{"compound": "MoPtNi", "space_group": "Imm2", "system": "(100) surface, 5.4 Å film", "method": "LDA", "remark": "doubtful: it includes the strain energy of another functional's geometry", "surface energy [J/m2]": 3.01}
{"compound": "GeMoSi", "space_group": "I4mm, tetragonal", "method": "SevenNet-0 (machine-learned potential)", "elastic constant C44 [GPa]": 49.32}
{"compound": "ordered Sn0.125Ge0.875", "space_group": "P3m1, trigonal", "system": "neutral germanium-site vacancy (V_Ge) (site 3 of 7), 32 atoms/cell", "method": "GGA-PBEsol", "mean outward shift of the defect site's first shell of neighbours [Å]": -0.275, "largest shift of a host atom [Å]": 0.521}
{"compound": "GaO3Sc", "space_group": "Cm, monoclinic", "method": "MACE-MPA-0 (machine-learned potential)", "formation energy [eV/atom]": -2.77}
{"compound": "Heusler Ru2SnTi", "system": "(110) surface, slab thickness = 6.6 Å", "method": "GGA-PBEsol", "remark": "doubtful", "density of states within about 0.2 eV of the Fermi level [states/eV per atom]": 0.793}
{"compound": "NbO5Sb", "space_group": "Cmc2_1, orthorhombic", "method": "r²SCAN", "remark": "doubtful: it includes the strain energy of another functional's geometry", "energy of mixing from Sb2O5 and Nb2O5 in the Cmcm structure [meV/atom]": 16.55}
{"compound": "SZn", "space_group": "R3m, rhombohedral", "system": "neutral sulfur-site vacancy (V_S) (site 4 of 4), supercell of 32 atoms, under zinc-rich conditions", "method": "vdW-DF2", "remark": "doubtful: it includes the strain energy of another functional's geometry", "formation energy [eV]": 1.02}
{"compound": "C3NTi4", "space_group": "Pm-3m, cubic", "system": "fluorine incorporated on the nitrogen sublattice (F_N), substitution level 1/4", "method": "GGA-PBE", "lattice constant a [Å]": 4.328, "mean distance from the doped site to its 6 nearest neighbours [Å]": 2.317, "change in volume per atom [%]": 1.346}
{"compound": "Hg6O7Si2", "system": "zinc incorporated on the mercury sublattice (Zn_Hg) (site 2 of 2) in a sheet, x_Zn = 16.7%", "method": "GGA-PBE", "electron affinity [eV]": 3.56}
{"compound": "BiSbSnTe4", "space_group": "R-3m, rhombohedral", "system": "2D slab, 1 ML", "method": "HSE", "remark": "doubtful: the step to a band edge, which was taken from another method's bands, may not hold here", "computed band gap [eV]": 1.00}
{"compound": "Ag2LaO16W4Y", "space_group": "C2, monoclinic", "method": "GGA-PBE", "remark": "doubtful", "mean electron effective mass [m_e]": 1.37}
{"compound": "Al3C3Sc", "space_group": "P6_3/mmc, hexagonal", "method": "GGA-PBE", "computed gap between filled and empty levels [eV]": 0.044}
{"compound": "ordered Ga0.75Al0.25As", "space_group": "P3m1, trigonal", "system": "(11-20) surface, slab thickness = 6.1 Å", "method": "GGA-PBE", "surface energy [J/m2]": 0.56}
{"compound": "SSe2TeZn4", "space_group": "I-42m, tetragonal", "method": "LDA", "computed widest gap near the Fermi level [eV]": 1.121, "computed gap between filled and empty levels [eV]": 1.121}
{"compound": "RhCo", "space_group": "P63/mmc", "method": "GGA-PBEsol", "formation energy [eV/atom]": 0.08}
{"compound": "CdCl6Ti", "system": "2D slab", "method": "GGA-PBEsol", "electron affinity [eV]": 5.74}
{"compound": "Bi2Cs", "space_group": "Fd-3m, cubic", "system": "antimony incorporated on the bismuth sublattice (Sb_Bi), x_Sb = 25%", "method": "GGA-PBEsol", "remark": "doubtful: the k-mesh, or the interpolation on it, may be too coarse", "lattice constant a [Å]": 9.549, "mean distance from the doped site to its 6 nearest neighbours [Å]": 3.296, "change in volume per atom [%]": -3.073}
{"compound": "orthorhombic tridymite (SiO2)", "space_group": "C2221", "system": "neutral Si vacancy, 36-atom cell", "method": "vdW-DF-C09", "computed widest gap near the Fermi level [eV]": 2.283, "computed gap between filled and empty levels [eV]": 0.443, "expt.": "undoped SiO2 (quartz, P3121): band gap = 9.0 eV (approximate)"}
{"compound": "GaLiO2", "space_group": "P4_12_12, tetragonal", "system": "(001) surface, slab thickness = 4.8 Å", "method": "LDA", "remark": "doubtful: it includes the strain energy of another functional's geometry", "surface energy [J/m2]": 1.81}
{"compound": "CdSiBi2", "space_group": "I-42d", "system": "(110) surface, 9.2 Å film", "method": "r²SCAN", "mean distance to the nearest neighbour [Å]": 2.717, "distance between the film's outermost nuclei [Å]": 8.111, "shortest distance between two atoms [Å]": 2.587}
{"compound": "IrPSr", "space_group": "P2_13, cubic", "system": "arsenic incorporated on the phosphorus sublattice (As_P), x_As = 12.5%", "method": "GGA-PBEsol", "lattice constant a [Å]": 6.334, "mean distance from the doped site to its 3 nearest neighbours [Å]": 2.393, "change in volume per atom [%]": 1.218}
{"compound": "CNbSSc", "space_group": "R3m, rhombohedral", "method": "revPBE", "density of states within about 0.4 eV of the Fermi level [states/eV per atom]": 0.365}
{"compound": "Ge3N4", "space_group": "I-43d, cubic", "system": "hafnium incorporated on the germanium sublattice (Hf_Ge), substitution level 1/12", "method": "r2SCAN0", "computed widest gap near the Fermi level [eV]": 4.313, "computed gap between filled and empty levels [eV]": 4.313}
{"compound": "InSbSe3", "space_group": "R3m", "system": "sheet, 2 layers", "method": "r2SCAN+D4", "computed band gap [eV]": 0.58, "expt.": "bulk InSbSe3 (Pnma): band gap = 0.92 eV (optical measurement)"}